formula  space group  case  functional  volume per atom [A^3/atom]  measured
Sr3Zn  P4/mmm  +3% biaxial strain in the (001) plane  PET-MAD-S 1.6 (machine-learned potential)  43.4  -
Nb5TaC3N3  P3m1, No. 156  -  DFT-r2SCAN  11.2  -
Pd8Sn3  C2/m, No. 12  +3% uniaxial strain along [100]  DFT-PBEsol  16.0  -
HfSnO4  Pmn21  +3% uniaxial strain along [001]  r²SCAN+rVV10  12.3  -
Be2Zn2STe3  Pmm2, No. 25  at 1 GPa  DFT-HSE06  22.8  -
mu-Nb7Co6  -  at 16 GPa  DFT-PBEsol  13.0  -
ST12 Ge  -  +1% biaxial strain in the (001) plane  Tersoff (force field)  22.0  unstrained Ge (P43212): volume 20.45 Å³/atom (diffraction)
In3GaP2As2  Cmm2, No. 35  -  DFT-PBEsol  25.3  -